BaLaAu2Sn2 in #164 | SevenNet-0 (machine-learned potential) | elastic stiffness c44 14.52 GPa | Poisson's ratio (Voigt–Reuss–Hill average) 0.342 | longitudinal wave speed cL in a polycrystal 2.808 km s⁻¹ | polycrystalline shear wave velocity 1.376 km s⁻¹ | Debye temperature ΘD from the average sound velocity 149.0 K
ZnZr3N4 in #139 | OFR2 | volume 12 A^3/atom
In3GaAsSb3 in #160 | PBEsol | volume 31 A^3/atom
LaPdP in #109 | PET-OMat-S (machine-learned potential) (remark: without LO-TO splitting) | highest optical phonon frequency at Γ 290 cm-1
BaHfV2O8 in P-3m1 | r2SCAN (remark: doubtful) | reciprocal of the direction-averaged inverse hole effective mass 2.231 m0
B3PAsSb in #44 | OFR2 | reciprocal of the direction-averaged inverse hole effective mass 0.237 m0
KTl2InBr4 in #10, biaxial ε∥ = -2.4%, (100) plane | r2SCAN | longest Br–X distance (X = first-shell neighbor) 3.346 Å | lattice strain perpendicular to the (100) planes 3.391 %
half-Heusler HfPdSn in F-43m | TASK | calculated Eg^dir 1.874 eV
Mn3PdC in #221 | HISS (remark: not the ground state; without LO-TO splitting) | highest optical phonon frequency at Γ 596 cm-1
2H-WSe2, biaxial ε∥ = +1.5%, (0001) plane | r2SCAN+rVV10 | volume 21 A^3/atom [lab value: unstrained WSe2 (P63/mmc): volume 20.15 Å³/atom (diffraction)]
CsNaMg2P2 in #99 | TASK | electron effective mass 0.50 m0
La2Ru2Zn in Immm | WC | E_f -0.2 eV/atom
Ba2Li in #140, lattice parameters set to Ba2Zn values | PET-MAD-S 1.6 (machine-learned potential) | min. optical phonon freq. at Γ (imag. as negative) 21.98 cm-1
MgZnGeSeS3 in #1 | r2SCAN | bulk elastic modulus 42 GPa
Y2Pt6B in #225 | SevenNet-l3i5 (machine-learned potential) (remark: without LO-TO splitting) | highest optical phonon frequency at Γ 466 cm-1
In3AsSb2 in #156 | PBEsol | mean density of states in a window of roughly ±0.2 eV centred on EF 0.048 states/eV per atom | G_Hill 21.71 GPa | E_Hill 56.32 GPa | elastic stiffness c11 78.99 GPa | elastic stiffness c12 31.83 GPa | elastic stiffness c13 27.19 GPa
Rb4SeTe in R-3m | r2SCAN | low-frequency dielectric constant 6
HfZr2VN4 in #47 | SevenNet-0 (machine-learned potential) | volume 11 A^3/atom
Ag2CuAl3 in Cmmm | PBEsol | mean density of states in a window of roughly ±0.2 eV centred on EF 0.377 states/eV per atom
ordered MoGe0.5Si1.5 in #38 | r2SCAN | mean density of states in a window of roughly ±0.2 eV centred on EF 0.074 states/eV per atom
Ga2AlN3 in #119, at 10 gigapascals | B3LYP | calculated energy gap 4.6 eV [lab value: Ga2AlN3 (alloy, P63mc): band gap 4.09 eV (film, photoluminescence peak)]
NaB2NbO6 in #148 | r2SCAN (remark: doubtful) | reciprocal of the direction-averaged inverse hole effective mass 1.941 m0
Mn2GeSiAs4 in #82 | BEEF-vdW (remark: not the ground state) | mean density of states in a window of roughly ±0.4 eV centred on EF 0.373 states/eV per atom | spin polarization around the Fermi energy -20.55 % | maximum atom-resolved spin moment 4.155 μ_B
Hf2CSn in #160 | LDA | mean density of states in a window of roughly ±0.2 eV centred on EF 0.356 states/eV per atom | mean magnitude of the group velocity on the Fermi surface 6.071 10⁵ m/s